compound; symmetry; theory; result; observed
KAlSiO4; R-3m; r²SCAN+rVV10; "density 2.56 g/cm3; decomposition energy ΔEd (compound minus competing phases) 17 meV/atom; crystal binding energy relative to isolated atoms 6.02 eV atom⁻¹"; KAlSiO4 (kaliophyllite): density 2.61 g/cm³
Ba3Fe4MoO12; C2; r²SCAN+U; density 4.59 g/cm3; -
Ca5Pd6Ge6; Im-3m; r²SCAN; E_form -0.8 eV atom⁻¹; -
KLiZnTe2; I-4m2; an optimally tuned hybrid (PBE-based); "tuned short-range Hartree–Fock exchange fraction 34.9 %; spatial spread of the Wannier orbital on which the hybrid functional is tuned 2.95 Å²"; -
Tl2Au2SnS4; P2/c; r²SCAN+rVV10; cell volume per atom 25 Å^3/atom; -
Rb2TlAlF6; Fm-3m; r²SCAN; net magnetization 0.0 μ_B/atom; -
Cs2AgF6; Cmcm; PBEsol; cell volume per atom 19 Å^3/atom; -
Hg2ZnSe2Cl2; I212121; PBE; "density 5.67 g/cm3; crystal binding energy relative to isolated atoms 1.99 eV atom⁻¹"; -
FeMo2O7; P21/c; r²SCAN+U; net magnetization 0.0 μ_B/atom; -
Hf6IrPbBi; P-6; r²SCAN; K0 125 GPa; -
ferric oxide (Fe2O3); Cmc21; r²SCAN+U; cell volume per atom 16 Å^3/atom; Fe2O3 (R-3c): volume 10.06 Å³/atom (diffraction)
LuCoTe; F-43m; r²SCAN; "density 10.26 g/cm3; decomposition energy ΔEd (compound minus competing phases) 258 meV/atom; crystal binding energy relative to isolated atoms 4.45 eV atom⁻¹"; -